Computed values

Formula & Space group & Case & Theory & Remark & Magnetic moment [Bohr magnetons per atom] & experimental value \\
\hline
Cu2Co3Ni3 & R-3m & - & DFT-PBE & - & 0.83 & - \\
Fe₂BiTiO₆ & R3, no. 146 & uniaxial [112̄0] strain of -0.75% & DFT-PBE & doubtful: the cells may differ in a second way, such as a distortion that only some of them made, so their differences needn't come from the stated change & 0.04 & - \\
NaFeO2 & C2/m & - & r2SCAN+rVV10 & doubtful & 0.00 & NaFeO2 (R-3m): saturation moment per atom = 1.25 μB (in a saturating field, pulsed-field magnetization to 25 T) \\
PtCoNi$_6$ & #123 & - & DFT (LDA) & - & 0.72 & - \\
Fe$_7$PdB$_4$ & #38 & at a pressure of 2.5 GPa & DFT-PBE & - & 1.13 & - \\
MnCoAsCl & #156 & at a pressure of 4 GPa & optB86b-vdW & - & 0.60 & - \\
RhCo & R-3m & -1% uniaxial strain along [11-20] & DFT-PBE & - & 1.16 & - \\
L10 iron platinum & #123 & - & DFT-PBEsol & - & 1.61 & net moment = 1.7 μB/atom \\
neodymium antimonide (NdSb) & #139 & - & DFT-PBE & - & 0.00 & NdSb (Fm-3m): saturation moment per atom = 1.405 μB (single crystal, in a saturating field, 1.8 K, high-field magnetization) \\
MnIrCoNi5 & Pmmm & - & DFT-PBE & - & 1.06 & - \\
Li2MgMn3O8 & R-3m & - & PBE+U & - & 0.64 & Li2MgMn3O8 (P4332): net moment = 0.643 μB/atom (roughly, at 1.8 K, by magnetisation measurements, on a polycrystal) \\
CoAuAg$_6$In$_4$ & #8 & - & DFT-PBEsol & - & 0.09 & - \\
ilmenite-type MnNiO$_3$ & - & - & DFT-HSE06 & not the ground state & 1.00 & saturation moment per atom = 0.088 μB (298 K, room temperature, not ground state) \\
Co$_3$Pt$_2$Cu$_3$ & #99 & under biaxial strain of -2% in the (001) plane & DFT-r2SCAN & - & 0.80 & - \\
LaMnF$_6$ & #132 & - & PBE+U & - & 0.50 & - \\
vanadium disulfide (VS$_2$) & - & 2D sheet, constrained to the MoS$_2$ lattice & HSEsol & - & 0.33 & - \\
KNaNiF$_4$ & #107 & under uniaxial strain of +1% in the [110] direction & PW91 & - & 0.29 & - \\
AuMnC$_2$O$_6$ & #148 & at a pressure of 20 GPa & DFT (LDA) & - & 0.20 & - \\
GeFe4O7 & P3 & - & DFT-r2SCAN & - & 0.08 & - \\
MoFeCo$_2$P$_2$ & #189 & under uniaxial strain of +3% in the [0001] direction & WC & - & 0.40 & - \\
PrBC & #107 & - & DFT-PBEsol & - & 0.55 & - \\
CoPt$_2$Cu & #160 & - & DFT-PBEsol & - & 0.55 & - \\
cubic Heusler Ni$_2$MnGa & - & - & DFT-PBE & - & 1.02 & saturation moment per atom = 1.04 μB (L21, spontaneous magnetisation at 4.2 or 5 K) \\
Be$_{12}$Fe & #139 & constrained to the Be$_{12}$Ti lattice & LAK & - & 0.15 & - \\